MgH2Se2O8 (P21/c): calculated and measured properties

Volume. Calculations give 12.3 Å³/atom with r2SCAN and 11.89 Å³/atom with r2SCAN+rVV10. Measurements give 12.22 Å³/atom (diffraction).